Simulation summary

| Crystal | Space group | Case | experimental value | Theory | Remark | V/N [A^3/atom] |
|---|---|---|---|---|---|---|
| CoNiInSb | Pmma | +3% biaxial strain in the (100) plane | - | DFT-LDA | - | 17 |
| Ni3Pt4Cu | P4/mmm | +3% uniaxial strain along [001] | - | DFT-LDA | - | 13 |
| GdCoPb5 | P4/mmm | +1% biaxial strain in the (001) plane | - | GGA-PBEsol | - | 26 |
| In2BaO4 | P21/m | +1.6% biaxial strain in the (100) plane | unstrained In2BaO4 (P21/c): volume 14.68 Å³/atom (diffraction) | r²SCAN | - | 16 |
| IrCrTe | Cmcm | at 6 GPa | - | optB88-vdW | - | 19 |
| C12H11Cl3CoN6 | P-1 | at 1 GPa | C12H11Cl3CoN6 (P-1) at ambient pressure: volume 11.87 Å³/atom (100 K, diffraction) | r2SCAN+D3(BJ) | - | 11 |
| In6AgCuNi4 | P2/m | +2.4% uniaxial strain along [100] | - | PET-MAD-S 1.6 (machine-learned potential) | - | 18 |
| Zn3Np | Pm-3m | - | - | SevenNet-l3i5 (machine-learned potential) | not the ground state | 19 |
| Sc2Ti2MoAl3 | I-4m2 | - | - | r²SCAN | - | 17 |
| Zn2LaBiO6 | R-3 | - | - | GGA-PBEsol | - | 14 |
| CuPt-ordered InAs0.5Sb0.5 | - | at 4 GPa | - | rMS-RPBEl | - | 30 |
| gamma′-Co3Ti | - | - | volume 11.38 Å³/atom (diffraction) | SOGGA11 | - | 12 |
| In2B4N5P | P3m1 | - | - | rev-vdW-DF2 | - | 13 |
| Al2Cu2AgRh3 | Pmmm | - | - | MACE-MPA-0 (machine-learned potential) | - | 14 |
| AuSi4Sb2 | C2/m | -2% biaxial strain in the (001) plane | - | HISS | - | 21 |
| simple cubic Bi | - | - | Bi (R-3m): volume 35.39 Å³/atom (diffraction) | SevenNet-0 (machine-learned potential) | - | 35 |
| TaSiSe2 | P63/mmc | - | - | SevenNet-l3i5 (machine-learned potential) | - | 21 |
| InGaAl5P7 | R3m | +2% biaxial strain in the (0001) plane | - | HSE | - | 22 |
| InAl4N2Sb3 | R3m | - | - | SevenNet-0 (machine-learned potential) | doubtful: it relaxed to a cell whose proportions differ from the given one's by over 8% | 22 |
| ordered Mg0.25Hg0.75Se0.75Te0.25 | Amm2 | - | - | r2SCAN-L | - | 31 |
| HfTi2CrC2N2 | Cm | Cm order with 54% unlike pairs | - | r²SCAN | - | 10 |
| B1 NbC | - | - | volume 11.16 Å³/atom (diffraction) | OFR2 | - | 11 |
| SrCu2SiTe4 | I222 | - | - | GGA-PBEsol | - | 28 |
| CH3N3O2Se | P-1 | at 4 GPa | - | DFT-LDA | - | 9 |